{"formula": "Ba₂LaRuO₆", "sg": "#148", "case": "-1.5% isotropic strain within the (0001) plane", "xc": "SevenNet-0 (machine-learned potential)", "remark": "not the ground state", "volume [Å^3/atom]": 16.0, "measured": "unstrained Ba2LaRuO6 (P-1): volume = 15.59 Å³/atom (diffraction)"}
{"formula": "HfNb₂O₇", "sg": "#205", "case": "external pressure of 6 GPa", "xc": "PET-MAD-S 1.6+D3(BJ) (machine-learned potential)", "volume [Å^3/atom]": 14.9}
{"formula": "Zn₃S₂Se", "sg": "#119", "case": "-0.5% isotropic strain within the (100) plane", "xc": "DFT (PBEsol)", "volume [Å^3/atom]": 20.0}
{"formula": "RbKTeSe", "sg": "#156", "xc": "r2SCAN meta-GGA", "volume [Å^3/atom]": 41.2}